Calculated properties

SrMg2Cd3 [P6/mmm] was studied in r2SCAN meta-GGA, where its calculated electronic band gap equals 0.0 eV. BiCaN2Na [#47] was studied in r2SCAN meta-GGA, where its calculated electronic band gap equals 0.0 eV. Cu3As [P63/mmc] was studied in r2SCAN meta-GGA, where its calculated electronic band gap equals 0.0 eV. Within G0W0 with spin-orbit coupling, lead hafnium oxide [#161] is found to have a calculated electronic band gap of 4.2 eV. Experiment gives PbHfO3 (perovskite, Pbam) a band gap of 3.4 eV (optical measurement). FeNi9 [#83] was studied in r2SCAN meta-GGA, where its calculated electronic band gap equals 0.0 eV. Within r2SCAN meta-GGA, Be9Co2Si [#115] is found to have a calculated electronic band gap of 0.1 eV. Pb4STe3 [#166] was studied in r2SCAN+rVV10, where its calculated electronic band gap equals 0.8 eV. Within r2SCAN meta-GGA, Li2Ca6Sc4O11 [P-3m1] is found to have a calculated electronic band gap of 0.0 eV. Within DD-r2SCANH, AlC2P [#115] is found to have a calculated electronic band gap of 2.1 eV. AlGaLaN3 [#9] was studied in r2SCAN meta-GGA, where its calculated electronic band gap equals 2.0 eV. CsO24Ti4TlV6 [#148] was studied in r2SCAN+U, where its calculated electronic band gap equals 2.7 eV. Within DD-r2SCANH, FO4Sc3 [#63] is found to have a calculated electronic band gap of 7.7 eV. Within r2SCAN meta-GGA, Cu7S8Sn [#216] is found to have a calculated electronic band gap of 0.0 eV. Within G0W0 with spin-orbit coupling, AlBiTeZn [#156] is found to have a calculated electronic band gap of 0.7 eV. CaMg2Sb2 [#164] was studied in HSE06 hybrid DFT, where its calculated electronic band gap equals 1.4 eV. Cd4S3Se [#121] was studied in HSE06 hybrid DFT, where its calculated electronic band gap equals 2.0 eV.